How well do first-principles methods describe Os3H2C8O8S2 (C2/c)?

Volume: calculated: r²SCAN+rVV10 15.22 Å³/atom | measured: 16.31 Å³/atom (diffraction)